When Al4CuRu (space group P21/m, monoclinic) (-3% [001] uniaxial strain) is calculated with PBEsol (remark: doubtful), the uniaxial stress, positive in tension is -3.482 GPa.

When Cd3Hg3SeTe5 (space group Cm, monoclinic) (+2% [100] uniaxial strain) is calculated with PBEsol, the energy relative to the unstrained cell is 1.531 meV/atom and the uniaxial stress, positive in tension is 0.791 GPa.

When GeO8SiSn2 (space group Imm2, orthorhombic) is calculated with r2SCAN, the mean electron effective mass is 0.27 m_e.

We ran PBEsol on CoLa2Ni7Zn2 (space group P-6m2, hexagonal) ((0001) in-plane biaxial strain of +1%) and found that its strain normal to the (0001) plane is -0.699 %.

When GeNi8Si7 (space group Pm, monoclinic) is calculated with r2SCAN (remark: doubtful: it includes the strain energy of another functional's geometry), the formation energy is -0.4 eV/atom.

We ran PBE on spinel In2MnO4 ((001) in-plane biaxial strain of -1.5%) and found that its volume is 13 Å³/atom.

We ran PBEsol on YScAl2N4 (space group R-3m) and found that its formation energy is -1.5 eV/atom.

We ran r2SCAN on Nb2CAs MAX phase (space group P63/mmc) (remark: without LO-TO splitting) and found that its highest zone-center phonon frequency is 599 cm-1.

When CuSbF2Br2 (space group Pmn21) is calculated with PBE+D3(BJ), the lattice constant a is 3.850 Å, the lattice constant b is 6.647 Å, the lattice constant c is 9.382 Å, the density is 5.300 g/cm³ and the mean distance to the nearest neighbour is 2.226 Å.

We ran PET-MAD-S 1.6 (machine-learned potential) on KSbSe2 (space group P2/c, monoclinic) ((100) in-plane biaxial strain of -1.5%) and found that its volume is 33 Å³/atom. In the lab, unstrained KSbSe2 (P-1) shows a volume of 30.48 Å³/atom (diffraction).

When Al2LaLuO6 (space group P4/mmm, tetragonal) (at 10 GPa) is calculated with r2SCAN, the computed smallest direct gap is 4.264 eV.

When B1 lanthanum phosphide (+3.6% shear deformation between [110] and [001]) is calculated with AM05, the energy relative to the unstrained cell is 3.671 meV/atom and the shear stress is 1.201 GPa.